Calculated properties

Formula & Symmetry & System & Functional & Theoretical E$_g$ [eV] & lab value \\
\hline
CaZn(CO$_3$)$_2$ & R32 & without spin polarization & DFT (r2SCAN) & 4.6 & - \\
ZnBeS$_2$ & R3m & - & DFT (r2SCAN) & 3.3 & - \\
half-Heusler ZrIrAs & F$\bar{4}$3m & - & hybrid DFT (HSE06) & 1.1 & - \\
LiLuF$_4$ (lutetium lithium fluoride) & I4$_1$/a & - & PBE0 & 10.7 & band gap 10.4 eV (scheelite, single crystal) \\
In$_4$GaP$_5$ & I$\bar{4}$ & - & hybrid DFT (HSE06) & 1.6 & Ga0.2In0.8P (alloy, F-43m): band gap 1.54 eV (single crystal, 300 K, direct, absorption) \\
CsLiS & P213 & - & r²SCANh & 4.2 & - \\
LiAgSnTe$_2$ & P4/nmm & - & HSEsol & 0.5 & - \\
CaMgPoTe & I212121 & - & HSEsol & 2.9 & - \\
Rb$_2$HgS$_2$ & I4/mmm & - & hybrid DFT (HSE06) & 3.0 & - \\
Cs$_2$RbGdCl$_6$ & Fm$\bar{3}$m & - & hybrid DFT (HSE06) & 6.3 & - \\
PdSeS & P2$_1$ & - & vdW-DF3-opt2 & 0.3 & PdSeS (alloy, Pbca): band gap 0.65 eV \\
Na$_2$CuAs & Cmcm & - & hybrid DFT (HSE06) & 1.3 & - \\
Hf$_5$Ir$_3$ & P6$_3$/mcm & - & DFT (r2SCAN) & 0.0 & - \\
elemental silicon-I & - & - & hybrid DFT (HSE06) & 1.1 & band gap 1.14 eV (diamond, 298 K) \\
Ba$_2$LaTaO$_6$ & R$\bar{3}$ & - & hybrid DFT (HSE06) & 5.2 & - \\
K$_3$PbF$_7$ & Cm & - & hybrid DFT (HSE06) & 4.9 & - \\
NaCuBr$_4$ & P$\bar{1}$ & - & r²SCAN+rVV10 & 0.2 & - \\
CsAlH$_2$ & Cmcm & - & an optimally tuned hybrid with spin-orbit coupling & 1.9 & - \\
RbNaSi2H6 & R-3 & - & hybrid DFT (HSE06) & 3.6 & - \\
Tl$_4$CdF$_6$ & I4/mmm & - & HSEsol & 3.7 & - \\
BaMgAsH & P63mc & - & DFT (PBE) & 1.4 & - \\
InTaO$_3$ & Pm$\bar{3}$m & - & hybrid DFT (HSE06) & 0.4 & - \\
BaPbP$_2$Se$_6$ & P$\bar{1}$ & - & r²SCAN+rVV10 & 2.3 & - \\
LaCu3Se3 & R-3 & - & r²SCANh & 1.9 & - \\